Computed values

MACE-MPA-0 (machine-learned potential) predicts that AsO14P3Si2 (P1) has a ΔE_f of -2.20 eV per atom.

DFT-PBE predicts that RbAlHf2SO5 (Pmmm) has a ΔE_f of -2.48 eV per atom.

MACE-MPA-0 (machine-learned potential) predicts that TiS2 (P-3m1) (remark: doubtful: it includes the strain energy of another functional's geometry) has a ΔE_f of -1.24 eV per atom. When TiS2 (P-3m1) is measured, the formation enthalpy is -426.9 kJ/mol (powder, combustion calorimetry).

DFT-PBEsol gives ordered IrNiGe0.75Si1.25 (Pm) a ΔE_f of -0.55 eV per atom.

PBE+D3(BJ) predicts that O8Te2Zr (P-3m1) has a ΔE_f of -1.43 eV per atom.

PBEsol+D3(BJ) predicts that BiSbSeTe2 (P21/m) (remark: doubtful: it includes the strain energy of another functional's geometry) has a ΔE_f of -0.22 eV per atom.

DFT-PBE gives ordered Sc0.5In0.5N (C2/m) (remark: doubtful: it includes the strain energy of another functional's geometry) a ΔE_f of -0.75 eV per atom.

DFT-PBE gives B2 nickel monoaluminide (Pm-3m) (remark: doubtful: it includes the strain energy of another functional's geometry) a ΔE_f of -0.66 eV per atom. Experimentally, NiAl (Pm-3m) has a formation enthalpy of -28.1 kcal/mol (298 K).

DFT-PBE gives ordered Hf0.5Ti0.5O2 (I41md) a ΔE_f of -3.29 eV per atom. As measured, Hf0.5Ti0.5O2 (orthorhombic alpha-PbO2 type, disordered, Pbcn) has a formation enthalpy of -3.513 eV/atom (powder, 298 K, oxide-melt solution calorimetry with tabulated oxide enthalpies).

PET-OMAD-S (machine-learned potential) predicts that ordered LiCaSb0.25P0.25As0.5 (Fmm2) has a ΔE_f of -0.89 eV per atom.

optB88-vdW predicts that ordered W0.5Mo0.5SSe (Pm) (remark: doubtful: it includes the strain energy of another functional's geometry) has a ΔE_f of -0.80 eV per atom.

PET-MAD-S 1.6 (machine-learned potential) gives ordered In0.4Al0.6P0.6As0.4 (R3m) a ΔE_f of -0.54 eV per atom.